First-principles data

alpha-quartz beryllium fluoride (space group P3$_1$21, no. 152) by DFT-HSE06 → computed E$_g$^dir 11.05 eV
ordered BeTe$_{0.6}$Se$_{0.4}$ (space group C2, no. 5), temperature: 300 by r2SCAN+rVV10 → lattice contribution to the thermal conductivity at room temperature, maximized over direction (Boltzmann equation, r2SCAN functional) 38.36 W m-1 K-1, r2SCAN-BTE orientationally averaged lattice thermal conductivity at room temperature in the isotopically pure limit 53.23 W m-1 K-1, proportion of heat-carrying phonon scattering due to four-phonon interactions in an r2SCAN BTE calculation at room temperature 5.5 %, phonon mean free path at which the normalized cumulative κ$_L$ reaches 0.5 (BTE with r2SCAN, T = 300 K) 195.4 nm, κ$_L$ along a at room temperature (BTE, r2SCAN) 38.35 W m-1 K-1, κ$_{lat}$,b (300 K, BTE, r2SCAN) 35.78 W m-1 K-1
Tl3BS3 (space group P21/m) by DFT-r2SCAN → K$_0$ 17 GPa
CdI2-type magnesium bromide by derived from AMSET without the carriers' screening of phonons (r2SCAN's bands fitted to HSE06's, with spin-orbit coupling), and from the phonons' Boltzmann equation (r2SCAN+rVV10) → peak p-type ZT at 600 K with the lattice thermal conductivity scaled from 300 K 0.069
ordered Mg$_{0.2}$Zn$_{0.8}$Te (space group P3m1, no. 156) by r2SCAN+rVV10 → E$_{form}$ -0.6 eV/atom
AgCd$_2$InS$_4$ (space group Pmn2$_1$, no. 31), temperature: 600, bands: hse06, carriers: holes, doping: 19 by perturbation theory (r2SCAN) → high-frequency dielectric constant used as input to AMSET 5.9
Sr2YIrO6 (space group P21/c) by DFT-r2SCAN → E$_{form}$ -2.6 eV/atom
Tl$_3$F$_5$ (space group Pnma, no. 62) by r2SCAN0 → magnetic moment 0.0 μB per atom
Zr$_4$CuO$_2$ (space group Cmcm, no. 63) by DFT-r2SCAN → r2SCAN resistivity of a square wire of width 8 nm at room temperature, including any spin-orbit correction 50.2 μΩ cm, τ$_{Drude}$ (300 K, r2SCAN, SOC-corrected where applicable) 8.0 fs, phonon-limited resistivity at 77 K from the Ziman formula (r2SCAN, including any spin-orbit correction) 7.57 μΩ cm, r2SCAN plasma energy including any spin-orbit correction 3.34 eV, phonon-limited TCR at room temperature 0.379 % per K, resistivity anisotropy ρ$_{max}$/ρ$_{min}$ (r2SCAN, with any spin-orbit correction) 1.98
SrY$_2$Se$_4$ (space group Pnma, no. 62) by DFT-r2SCAN → K$_0$ 55 GPa
sodium antimony disulfide (NaSbS$_2$) (space group C2/c, no. 15) by HSE06+D3 → computed bandgap 1.1 eV [experiment: optical gap 1.73 eV (at room temperature, by diffuse reflectance, on a powder)]
K2NaAs (space group P63/mmc), gap: G0W0, wavelength: 589, thickness: 500 by G₀W₀@r2SCAN (with r2SCAN's spin-orbit coupling added) → computed E$_{gap}$ with SO coupling 1.02 eV, computed difference between the minimum direct and fundamental band gaps including spin–orbit coupling 0.00 eV
Bi$_3$W$_2$SbO$_{12}$ (space group P1, no. 1) by perturbation theory (r2SCAN) → high-frequency dielectric constant used as input to AMSET 5.6
MgSn$_2$O$_5$ (space group Cmcm, no. 63) by DFT-r2SCAN → electron effective mass for density of states calculations 0.30 m_0, hole DOS mass 5.58 m_0, minimum energy separation to the next conduction band for states near the CBM 1.95 eV, smallest principal value of the conduction-band effective mass tensor 0.30 m_0, effective electron mass m$_n$* in the direction of largest mass 0.32 m_0, abs(E$_c$↑ − E$_c$↓) 0.00 eV
β-MgMoO4 (space group C2/m) by DFT-r2SCAN → computed Kane energy E$_P$ of the lowest direct interband transition 0.00 eV
In$_2$AlN$_3$ (space group Cmc2$_1$, no. 36) by DFT-PBEsol → mean atomic volume 14 Å³/atom
Y$_4$Zn$_3$Ga (space group Pmm2, no. 25) by DFT-r2SCAN → modulus of elasticity in shear 36 GPa, Young's modulus (Y) 91 GPa
ScTaGe (space group I4/mmm, no. 139) by PBEsol, harmonic → softest optical mode frequency at q = 0 in GGA-PBEsol (negative if unstable) 112 cm-1, GGA-PBEsol frequency of the top Gamma-point phonon excluding the LO shift 237 cm-1, lowest phonon frequency at cell-doubling q-points (PBEsol, negative if imaginary) -51 cm-1, PBEsol frequency of the most unstable phonon mode (negative, or 0 if no mode is unstable) -51 cm-1, ω$_{max}$ (PBEsol phonons) 243 cm-1
ordered BeTe$_{0.5}$Se$_{0.5}$ (space group I-42d, no. 122) by DFT-HSE06 → computed E$_g$^dir 2.95 eV
Sc$_9$In$_3$O$_2$ (space group P-3m1, no. 164) by Meep, on r2SCAN → wire-grid polarisation extinction ratio for 365 nm light 19.0 dB, transmittance of the wire-grid polariser at a wavelength of 365 nm 64 %
InGaO$_3$ II by r2SCAN, harmonic → lowest zone-centre optical mode frequency calculated with r2SCAN (negative if imaginary) 87 cm-1, r2SCAN wavenumber of the highest optical mode at Γ excluding the non-analytical term 674 cm-1, lowest r2SCAN vibrational frequency among modes that double the unit cell (negative for an imaginary mode) 52 cm-1, frequency of the most unstable phonon mode from r2SCAN (negative, or 0 if all modes are stable) 0 cm-1, maximum phonon frequency (r2SCAN) 677 cm-1, average phonon frequency ⟨ω⟩ calculated with r2SCAN 357.4 cm-1
La$_3$FeO$_6$ (space group Cmc2$_1$, no. 36) by r2SCAN+U → thermal-conductivity-weighted median phonon mean free path Λ$_{50}$ at room temperature (Boltzmann transport, r2SCAN with Hubbard U) 46.2 nm, four-phonon contribution to the total scattering rate of heat-carrying phonons at room temperature (BTE, r2SCAN+U) 6.9 %
SrBiSb (space group Cmcm) by r2SCAN+rVV10, for the best-conducting or the mean polarisation (remark: above a zero of ε1 at 2.48 eV that is too damped to count) → lowest plasmon energy for the most conductive or the average polarisation 13.28 eV
V$_2$GaC (space group P6$_3$/mmc, no. 194) by r2SCAN, for the best-conducting or the mean polarisation (remark: above a zero of ε1 at 1.39 eV that is too damped to count) → lowest plasmon energy for the most conductive or the average polarisation 14.51 eV